Computed values

CNNaO (R3m), -1.5% biaxial strain in the (0001) plane
functional: PBE0@PBE
calculated smallest direct gap: 6.916 eV

NaCl-type SSc
functional: GGA-PBEsol
density: 3.751 g/cm³
mean distance to the nearest neighbour: 2.574 Å
lattice constant a: 5.148 Å
mean distance from the S site to its 6 nearest neighbours: 2.574 Å
expt.: density 3.59 g/cm³ (pycnometry), a = 5.166 Å (diffraction)

wurtzite MgSe (P63mc)
functional: PET-OMAD-S (machine-learned potential)
volume: 26.1 Å³/atom

antifluorite Na₂Se, +1.5% uniaxial strain along [001]
functional: GW (G0W0 from PBE)
calculated smallest direct gap: 3.600 eV

half-Heusler BiCoZr
functional: HSEsol
calculated smallest direct gap: 2.430 eV

SrZn5 (P6/mmm)
functional: GGA-PBE
density of states within about 0.2 eV of the Fermi level: 0.374 states/eV per atom

SrAg5 (P6/mmm)
functional: r²SCAN
resistivity times mean free path, ρλ (along c): 8.007 10⁻¹⁶ Ω m²

NaI (Fm-3m)
functional: PET-OMAD-S (machine-learned potential)
volume: 32.9 Å³/atom
expt.: volume 33.90 Å³/atom (diffraction)

antifluorite K₂Te
functional: GGA-PBEsol
mean electron mass: 0.29 m_e

RhTa₃ (Pm3̄m)
functional: optB88-vdW
volume: 17.2 Å³/atom

CNNb₂W₂ (P4mm)
functional: GGA-PBEsol
lattice constant a: 3.121 Å
lattice constant c: 7.715 Å
density: 12.81 g/cm³
mean distance to the nearest neighbour: 2.153 Å

A15 V3Ir (Pm-3n)
functional: GGA-PBE
volume: 13.7 Å³/atom
expt.: volume 13.70 Å³/atom (diffraction)

C₂MoZr (P6̄m2)
functional: PET-OMat-S (machine-learned potential)
volume: 11.4 Å³/atom

AlGaN₂ (P4̄m2)
functional: PET-OMAD-S (machine-learned potential)
bulk modulus: 187 GPa

F₆Rb₂Si (Fm3̄m)
functional: GGA-PBEsol
mean electron mass: 0.53 m_e

AgO₃Ta (R3̄c)
functional: GGA-PBEsol
elastic Debye temperature: 404.7 K